DFT results

## BaPt6Sb4 (I-42m)
r2SCAN results
absorption cross section per particle volume (C_abs/V) for a small sphere immersed in water, 400 to 700 nm: 16 μm²/μm³
absorption cross section per particle volume (C_abs/V) for a small sphere immersed in water, 700 to 1350 nm: 5.7 μm²/μm³

## WP2O7 (No. 205)
HSE06 results
size of the largest magnetic moment inside any tungsten atomic sphere: 0.94 Bohr magnetons

## Co3Mn3Sn2O16 (No. 8)
r2SCAN+U results
ΔE to next VB (same spin): 0.01 eV

## CrCoGe (No. 194)
r2SCAN results
Im ε_inter at ħω = 3 eV: 12
Im ε_inter at ħω = 5 eV: 9.6

## Ru6SiP3 (No. 11)
r2SCAN results
average net Bader charge per Ru atom: -0.04 e
average net Bader charge per Si atom: 0.59 e
average net Bader charge per P atom: -0.12 e

## iron(II,III) oxide (No. 4)
r2SCAN+U results
cell volume per atom: 10.8 A^3/atom
experimental value: Fe3O4 (Fd-3m): volume = 10.49 Å³/atom (diffraction)

## AgAsSe (No. 4)
r2SCAN results
Fermi-level density of states: 0.017 per eV per atom

## CaZnOSe (Cmc21)
r2SCAN results
convex hull distance ΔE_hull: 36 meV atom⁻¹
E_coh per atom: 4.23 eV per atom
theoretical density: 4.38 g/cm3

## Ti4Fe7Ge6 (Im-3m)
r2SCAN results
magnitude of e²qQ/h at the Ge site: 13.6 MHz
frequency of the uppermost Ge NQR line: 2.13 MHz

## Ba4FeNbO8 (P21/c)
r2SCAN+U results
magnetic moment per atom: 0.18 μ_B/atom

## Mn4GaC2P (No. 187)
r2SCAN with spin–orbit coupling results
magnetocrystalline anisotropy energy per unit volume: -1.09 MJ/m³
E_MCA: -0.15 meV per magnetic atom

## Cs4KHg3F12 (No. 229)
r2SCAN results
bandgap calculated with spin–orbit coupling (SOC): 0.00 eV